When Ni4Ga3Si (Im-3m) is calculated with r2SCAN, the volume per atom is 11.6 Å^3/atom.

We ran r2SCAN+rVV10 on Hf4N3 (R3m) and found that its calculated electronic band gap is 0.00 eV.

When Sc3BiS6 (Pnma) is calculated with r2SCAN, the ρ is 4.00 g cm⁻³, the formation energy with respect to competing phases is 40 meV atom⁻¹ and the cohesive energy of the solid is 4.92 eV/atom.

When orthorhombic GaFeO3 (Pna21) is calculated with HSE06, the volume per atom is 10.4 Å^3/atom.

When the (023) surface of CoTi2O5 (Cmcm) is calculated with r2SCAN, the CO adsorption energy with the functional used in this calculation is -0.58 eV, the H2O adsorption energy with the functional used in this calculation is -0.71 eV and the ΔEad(CO) − ΔEad(H2O) (XC functional of this calculation) is 0.13 eV.

We ran HSE06 on Rh15MnNi8O32 (P1) and found that its ρ is 7.05 g cm⁻³ and its formation energy with respect to competing phases is 4 meV atom⁻¹.

When CuSbS3 (Pnma) is calculated with HSE06, the ρ is 3.85 g cm⁻³ and the formation energy with respect to competing phases is 79 meV atom⁻¹.

We ran LDA on Ni8LaSrB2 (P6/mmm) and found that its bulk elastic modulus is 170 GPa.

When a (110)-oriented surface of GaCu2Te3 (Cc) is calculated with r2SCAN, the surface energy is 0.41 J m⁻².

When the (101) surface of AgCd2AlS4 (I-42m) is calculated with r2SCAN+rVV10 (remark: may be polar), the surface energy is 0.82 J m⁻².

When the nitrogen interstitial in Ni15Co4Ge (P4/mmm) is calculated with r2SCAN, the interstitial nitrogen binding energy is -0.91 eV, the excess volume of the cell with one added N atom over the pristine cell is 6.9 Å^3 and the total magnetic moment of the cell with one extra N atom relative to the pristine cell is -2.06 μB.

When ordered Mg0.75Zn0.25O (Pm-3m) is calculated with a calculation of effective masses (r2SCAN on HSE06's structure, without spin-orbit coupling), the VB1–VB2 splitting at the VBM is 1.85 eV.

We ran r2SCAN on MnRb2O4 (Pnma) and found that its bulk elastic modulus is 29 GPa.

We ran r2SCAN on InPt2Ca3 (Fd-3m) and found that its elongation of the equilibrium crystal shape is 1, its flatness of the equilibrium crystal habit is 1, its Wulff-averaged surface energy is 0.573 J m⁻², its formation energy of a 5-nanometer particle is -0.616 eV/atom and its sphericity Ψ of the equilibrium particle shape is 0.86.

When a (210)-oriented surface of ordered Cd0.875Zn0.125Te (F-43m) is calculated with r2SCAN+rVV10, the surface energy is 0.57 J m⁻².

When AlB2-type HfB2 (P6/mmm) is calculated with r2SCAN+rVV10, the bulk elastic modulus is 260 GPa. In the lab, HfB2 (P6/mmm) shows a bulk modulus of 222 GPa.

When InCo3N (Pm-3m) is calculated with r2SCAN, the ρ is 9.10 g cm⁻³, the formation energy with respect to competing phases is 41 meV atom⁻¹, the cohesive energy of the solid is 4.27 eV/atom and the Fermi-level density of states is 0.31 per eV per atom.

When ZrPt5As (P4/mmm) is calculated with r2SCAN, the magnetization M is 0.00 μB/atom.

We ran r2SCAN+rVV10 on a (111)-oriented surface of Al16Pd7Sc6 (Fm-3m) and found that its surface energy is 1.64 J m⁻².

We ran HSE06 with spin-orbit coupling where it matters, at 300 K on Zn2MgS3 (Cmc21) and found that its m*_DOS,h (HSE06) is 1.73 m0.

When InAl3As4 (P-43m) is calculated with r2SCAN, the bulk elastic modulus is 71 GPa.

We ran r2SCAN on CdCl2-type MgCl2 (no spin) and found that its volume per atom is 23.3 Å^3/atom. Experimentally, MgCl2 (R-3m) has a volume of 21.88 Å³/atom (diffraction).

When a (001)-oriented surface of In4IrBa (Pmma) is calculated with RPBE, the ΔE_C (RPBE) is 3.15 eV.

When a (0001)-oriented surface of Bi3Cu (R-3m) is calculated with r2SCAN, the adsorption energy E_ads of H at the r2SCAN level is 0.39 eV, the r2SCAN Ead(OOH) is 3.717 eV and the E_ads(H) − E_ads(OOH) (r²SCAN) is -3.32 eV.

We ran RPBE on the (116) surface of Ca2Pt7AlP3 (I-4m2) and found that its ΔE_H (RPBE) is -0.49 eV, its ΔE_O (RPBE) is -0.09 eV and its difference in energy of adsorption (H minus O) at the GGA-RPBE level is -0.40 eV.

When a (213)-oriented surface of scheelite-type VYO4 (I41/a) is calculated with r2SCAN, the surface energy is 1.07 J m⁻².

When Zn3Ta (Pm-3m) is calculated with r2SCAN, the ρ is 10.66 g cm⁻³, the cohesive energy of the solid is 3.20 eV/atom and the Fermi-level density of states is 0.288 per eV per atom.

When a (100)-oriented surface of Ni5SrP2 (Immm) is calculated with r2SCAN, the surface energy is 1.31 J m⁻².

When a (311)-oriented surface of full-Heusler GaZrNi2 (no spin) is calculated with r2SCAN+rVV10, the vacuum work function is 4.28 eV.

We ran r2SCAN on Ti2HfO6 (Pbcn) and found that its volume per atom is 10.4 Å^3/atom.

When a (001)-oriented surface of Ta3Te2 (I4/mmm) is calculated with vdW-DF-cx, the surface energy is 0.26 J m⁻².

We ran RPA, on RPBE's structures on a (001)-oriented surface of NiTiAs2 (Pnma) and found that its RPA adsorption energy of CO is -0.67 eV.